DFT results

r2SCAN+rVV10 run on Ir2NiCoAl4 (space group Cmmm) finished: volume per atom = 12.4 Å3/atom
DFT-LDA run on Co2NbSi2 (space group I4/mmm) finished: volume per atom = 12.3 Å3/atom
MACE-MPA-0+D3(BJ) (machine-learned potential) run on Ga3PAs2 (space group P3m1), +1% uniaxial strain along [0001] finished: volume per atom = 22.1 Å3/atom
DFT (PBEsol) run on Ni3Sb (space group P6_3/mmc) finished: volume per atom = 12.4 Å3/atom; vs experimental value: Ni3Sb (Pmmn): volume = 13.02 Å³/atom (diffraction)
r2SCAN+SOC run on Cd4Zn4S7Se (space group P3m1) finished: volume per atom = 22.7 Å3/atom
HSE06 hybrid DFT run on Mg4LaGa3 (space group P4/mmm) finished: volume per atom = 22.8 Å3/atom
r2SCAN meta-GGA run on SnO2 (space group Pmn2_1) finished: volume per atom = 11.3 Å3/atom; vs experimental value: SnO2 (P42/mnm): volume = 11.92 Å³/atom (diffraction)
DFT-LDA run on TiMnRhGe (space group F-43m), ε_biax = +0.8% in the (001) plane finished: volume per atom = 12.7 Å3/atom
HSE12 run on NiAs-type PdTe, ε_[1-100] = +2.4%, uniaxial finished: volume per atom = 21.3 Å3/atom; vs experimental value: unstrained PdTe (P63/mmc): volume = 21.17 Å³/atom (diffraction)
r2SCAN+rVV10 run on CaNiPt2Al2 (space group Cmmm) finished: volume per atom = 16.4 Å3/atom
DFT-LDA run on Ti2CSb (space group P6_3/mmc) finished: volume per atom = 14.2 Å3/atom
PET-OMat-S (machine-learned potential) run on ordered In0.8Ga0.2As0.2Sb0.8 (space group R3m), at a pressure of 6 GPa finished: volume per atom = 30.2 Å3/atom
DFT (PBEsol) run on ordered LiBeP0.5As0.5 (space group P4mm) finished: volume per atom = 13.5 Å3/atom
r2SCAN+SOC run on Ca4YScS6 (space group C2/m) finished: volume per atom = 21.5 Å3/atom
r2SCAN+rVV10+SOC run on MgBeSi2As4 (space group I-4) finished: volume per atom = 21.0 Å3/atom
r2SCAN meta-GGA run on TaV3Nb2Ru2 (space group Fmmm) finished: volume per atom = 15.0 Å3/atom
DFT (PBEsol) run on InVO4 (space group F-43m) finished: volume per atom = 26.4 Å3/atom; vs experimental value: InVO4 (Cmcm): volume = 13.53 Å³/atom (diffraction)
r2SCAN meta-GGA run on MgPb4Te4Se (space group C2/m) finished: volume per atom = 32.0 Å3/atom
PET-OMAD-S (machine-learned potential) run on MoRu3 (space group P6_3/mmc) finished: volume per atom = 13.8 Å3/atom
MACE-MPA-0 (machine-learned potential) run on BaBeSiO4 (space group Cm) finished: volume per atom = 14.1 Å3/atom
r2SCAN meta-GGA run on Ba2CuAgO8 (space group P1) finished: volume per atom = 15.1 Å3/atom
MACE-MPA-0 (machine-learned potential) run on Co2Al2Si (space group P-3m1), ε_[0001] = +1%, uniaxial finished: volume per atom = 13.0 Å3/atom
DFT (PBEsol) run on Sc2Co3Ir (space group R-3m) finished: volume per atom = 13.7 Å3/atom
r2SCAN-L run on MgRuO4 (space group Pnc2) finished: volume per atom = 10.5 Å3/atom
SOGGA run on Zr3IrCoNiAl3 (space group P-6) finished: volume per atom = 15.9 Å3/atom
TM run on KMg2Cd2As3 (space group R-3m) finished: volume per atom = 24.9 Å3/atom
SOGGA11 run on V2C (space group P-31m) finished: volume per atom = 11.4 Å3/atom; vs experimental value: V2C (Pbcn): volume = 10.99 Å³/atom (diffraction)
r2SCAN+D3(BJ)-ATM run on La2ZnTiO6 (space group R-3) finished: volume per atom = 12.2 Å3/atom; vs experimental value: La2ZnTiO6 (P21/c): volume = 12.33 Å³/atom (diffraction)
MACE-MPA-0+D3(BJ) (machine-learned potential) run on Sr3Lu4O9 (space group R32) finished: volume per atom = 15.2 Å3/atom
DFT (PBEsol) run on GaAl2AsP2 (space group Cm) finished: volume per atom = 21.1 Å3/atom
Hartree-Fock run on ordered In0.5Ga0.5S (space group I4/mcm) finished: volume per atom = 27.9 Å3/atom
DFT (PBEsol) run on MnRh2 (space group C2/m) (remark: not the ground state) finished: volume per atom = 13.1 Å3/atom